{"formula": "SiGe", "sg": "P-6m2", "case": "-0.5% biaxial strain in the (0001) plane", "xc": "r2SCAN", "calculated smallest valence-to-conduction band gap at the same k-point [eV]": 0.909}
{"formula": "Ti₂Cu", "sg": "P2₁/m", "xc": "PBEsol", "lowest optical phonon frequency at Γ (imaginary shown as negative) [1/cm]": 62.14}
{"formula": "Mg2Sc", "sg": "Fd-3m", "xc": "r2SCAN", "lowest optical phonon frequency at Γ (imaginary shown as negative) [1/cm]": 115.2}
{"formula": "Ga2PSb", "sg": "I-42d", "xc": "BEEF-vdW", "calculated VBM–CBM gap [eV]": 0.4}
{"formula": "MgGaAlSeS₂Te", "sg": "P1", "case": "(001) in-plane biaxial strain of -0.8%", "xc": "PBEsol", "ε(0)": 9}
{"formula": "ordered Ga₀.₅Al₀.₅BN₂", "sg": "R3m", "xc": "PBEsol", "volume per atom [Å³/atom]": 8}
{"formula": "YTeBr", "sg": "Pmmn", "case": "(001) in-plane biaxial strain of +2%", "xc": "HSE06+D3", "unit-cell parameter a [angstrom]": 4.306, "b lattice parameter [angstrom]": 6.200, "lattice parameter c [angstrom]": 8.182, "calculated density [g/cm3]": 4.506, "average distance from each atom to its closest neighbor [angstrom]": 2.907, "distance from yttrium to the closest atom in its first coordination shell [angstrom]": 2.821}
{"formula": "Ag₂CuSbTe₄", "sg": "I-42m", "xc": "r2SCAN+SOC", "ΔHf [eV/atom]": -0.1}
{"formula": "TlClBr2", "sg": "P1", "xc": "PET-MAD-S 1.6+D3(BJ) (machine-learned potential)", "lowest optical phonon frequency at Γ (imaginary shown as negative) [1/cm]": 35.48}
{"formula": "ordered CdSiP₀.₅Sb₀.₅As", "sg": "C2", "xc": "HISS+SOC", "electron effective mass m* [mₑ]": 0.19}
{"formula": "Sr4Mn4Sn3Ge", "sg": "I4mm", "xc": "HSEsol", "remark": "not the ground state", "magnetic moment [μB per atom]": 1.6}
{"formula": "Zr₃NbZn₂", "sg": "P4/mmm", "xc": "HSE06", "lowest optical phonon frequency at Γ (imaginary shown as negative) [1/cm]": 86.46}
{"formula": "ordered Zr₂BSn₀.₅Ge₀.₅", "sg": "P-6m2", "xc": "SCAN", "ΔHf [eV/atom]": -0.7}
{"formula": "ordered CsLaZn₀.₅Cd₀.₅Se₃", "sg": "Amm2", "xc": "r2SCAN+D4", "remark": "doubtful: it includes the strain energy of another functional's geometry", "ΔHf [eV/atom]": -1.7}
{"formula": "Au2P2Se3S", "sg": "P1", "xc": "BEEF-vdW", "volume per atom [Å³/atom]": 26}
{"formula": "AgInCl₄", "sg": "I-4", "xc": "r2SCAN", "remark": "doubtful", "hole effective mass (harmonic mean over directions) [mₑ]": 2.170}
{"formula": "HgTlBiSnBr4", "sg": "Cm", "xc": "PBEsol", "remark": "doubtful: it relaxed to a cell whose proportions differ from the given one's by over 8%", "hole effective mass (harmonic mean over directions) [mₑ]": 0.615}
{"formula": "PtLiZn", "sg": "I4mm", "case": "fixed PtAuZn cell", "xc": "HISS", "calculated VBM–CBM gap [eV]": 0.0}
{"formula": "Rb4SeTe", "sg": "R-3m", "xc": "HLE16", "remark": "doubtful", "hole effective mass (harmonic mean over directions) [mₑ]": 4.747}
{"formula": "RhNiP", "sg": "F-43m", "xc": "LDA", "electronic DOS in a window of about ±0.2 eV centered on the Fermi energy [states/eV per atom]": 0.506, "average band velocity magnitude at EF [10⁵ m/s]": 4.673}
{"formula": "CaMgSe2", "sg": "P4/mmm", "xc": "HSE06", "remark": "doubtful: it includes the strain energy of another functional's geometry", "ΔHf [eV/atom]": -1.7}
{"formula": "HfNi₂B₂", "sg": "I4/mmm", "xc": "HSE06", "electronic DOS in a window of about ±0.2 eV centered on the Fermi energy [states/eV per atom]": 0.357}
{"formula": "MoTeS₄", "sg": "P2/m", "case": "(100) in-plane biaxial strain of +2%", "xc": "OFR2", "electronic DOS in a window of about ±0.2 eV centered on the Fermi energy [states/eV per atom]": 0.221, "spin polarization around the Fermi energy [%]": 99.01, "max. atomic spin moment ms [μ_B]": 1.816}
{"formula": "pentacopper silicide (Cu₅Si)", "sg": "P-62m", "xc": "vdW-DF3-opt2", "remark": "doubtful: it includes the strain energy of another functional's geometry", "ΔHf [eV/atom]": 0.0}
{"formula": "MgBeAsH", "sg": "P3m1", "case": "fixed MgBePH cell", "xc": "HSE12", "remark": "doubtful", "calculated smallest valence-to-conduction band gap at the same k-point [eV]": 3.737}
{"formula": "HfTe", "sg": "I4₁md", "xc": "MS-PBEl", "volume per atom [Å³/atom]": 23}
{"formula": "InB₃Sb₂As₂", "sg": "Amm2", "case": "(001) in-plane biaxial strain of -1.5%", "xc": "TM", "remark": "doubtful: it relaxed to a cell whose proportions differ from the given one's by over 8%", "electronic DOS in a window of about ±0.2 eV centered on the Fermi energy [states/eV per atom]": 0.177, "E_strain [meV per atom]": 3.625, "⟨σ∥⟩ (tension positive) [GPa]": -2.208}
{"formula": "Pb₃SnS₄", "sg": "C2/m", "case": "(001) in-plane biaxial strain of +0.75%", "xc": "SevenNet-l3i5 (machine-learned potential)", "remark": "without LO-TO splitting", "highest Γ-point phonon frequency [1/cm]": 232}
{"formula": "chalcopyrite CuBS₂", "case": "+0.5% uniaxial strain parallel to [110]", "xc": "LDA", "E_strain [meV per atom]": 0.183, "uniaxial stress σ (positive in tension) [GPa]": 0.993}
{"formula": "ordered NaAlS₀.₅Se₁.₅", "sg": "C2", "xc": "HSE06", "calculated VBM–CBM gap [eV]": 3.9}
{"formula": "Na₂Cu₂ZrS₄", "sg": "C2/m", "xc": "r2SCAN", "remark": "doubtful: the gap is so narrow that the bands may be crossed or inverted", "calculated smallest valence-to-conduction band gap at the same k-point [eV]": 0.109}
{"formula": "SrRu₂O₆", "sg": "P-31m", "case": "(10-10) in-plane biaxial strain of +0.8%", "observed": "unstrained SrRu2O6 (layered hexagonal, Ru honeycomb, P-31m): highest zone-centre phonon 632.5 cm⁻¹ (powder, 300 K, polarized Raman)", "xc": "r2SCAN", "remark": "without LO-TO splitting", "highest Γ-point phonon frequency [1/cm]": 665}